Computed values

DFT (PBE) run on U2ReH6 in Fm-3m, #225, spin polarization neglected finished: formation enthalpy = 0.01 eV atom⁻¹
r2SCAN+rVV10 run on TmVTeO6 in P-421m finished: ρ = 6.41 g/cm³, decomposition energy ΔEd (compound minus competing phases) = 76 meV/atom
DFT (r2SCAN) run on NbVC2 in R-3m, #166 finished: formation enthalpy = -0.54 eV atom⁻¹
DFT (r2SCAN) run on KMg4Ge2Sb in P4/mmm finished: incompressibility = 44 GPa
DFT (r2SCAN) run on CeAu2In in Fm-3m finished: incompressibility = 85 GPa
r2SCAN+U run on Mn4NCl5 in P31m, #157 finished: mean atomic volume = 21.4 Å^3/atom
r2SCAN+rVV10 run on K2SrCr2O8 in R-3m, #166 finished: ρ = 3.50 g/cm³, decomposition energy ΔEd (compound minus competing phases) = -14 meV/atom, E_coh = 5.01 eV atom⁻¹
r2SCAN+rVV10 run on AcCrHO2 in P4_2/mnm, #136 finished: largest local moment = 2.70 μB, μ0M = 0.00 T, ferromagnetic stabilization energy relative to the lowest competing magnetic order = -139 meV per magnetic atom
DFT (r2SCAN) run on lithium indium diselenide (LiInSe2) in R-3m, #166 finished: magnetic moment = 0.00 μB per atom
DFT (r2SCAN) run on Na3AuO2 in P4_2/mnm, #136 finished: calculated minimum direct band gap = 2.06 eV
r2SCAN+U run on BaMn2F6 in C2/m finished: calculated VBM–CBM gap = 3.72 eV
r2SCAN+rVV10 run on Ba2Eu2P2O in I4/mmm, #139 finished: mean atomic volume = 26.9 Å^3/atom
DFT (r2SCAN) run on LiBeBi in F-43m finished: incompressibility = 46 GPa
DFT (r2SCAN) run on NaBeP in Pnma, #62 finished: ion-clamped dielectric constant (r²SCAN) = 7.52
hybrid DFT (HSE06) run on Li4HfO4 in Cmcm, #63 finished: calculated VBM–CBM gap = 6.04 eV
DFT (r2SCAN) run on LuBeAlC2 in P3m1, #156 finished: ρ = 7.04 g/cm³, E_coh = 5.89 eV atom⁻¹
r2SCAN+U run on iron oxychloride (FeOCl) in Pmmn, #59 finished: calculated minimum direct band gap = 2.19 eV
DFT (r2SCAN) run on silica (SiO2) in I-4m2, #119 finished: mean atomic volume = 20.9 Å^3/atom; vs experiment: SiO2 (P3221): volume = 12.56 Å³/atom (diffraction)
r2SCAN+D4 run on LuMoO4(IO3) in P3, #143 finished: magnetic moment = 0.00 μB per atom
DFT (r2SCAN) run on YReB2 in Pnma, #62 finished: incompressibility = 213 GPa
r2SCAN+U+rVV10 run on iron(II) oxide (FeO) in Immm, #71 (remark: the magnetic order is undecided) finished: magnetic moment = 0.00 μB per atom
DFT (r2SCAN) run on Tl2CoFeTe4 in I-42m, #121 finished: magnetic moment = 0.12 μB per atom
r2SCAN+rVV10 run on CdPtF6 in R-3, #148 finished: ρ = 6.59 g/cm³, decomposition energy ΔEd (compound minus competing phases) = -78 meV/atom, E_coh = 3.53 eV atom⁻¹; vs experiment: density = 6.28 g/cm³ (LiSbF6 type, powder)
DFT (r2SCAN) run on LiHgAs in P6_3mc, #186 finished: ρ = 7.55 g/cm³, E_coh = 1.98 eV atom⁻¹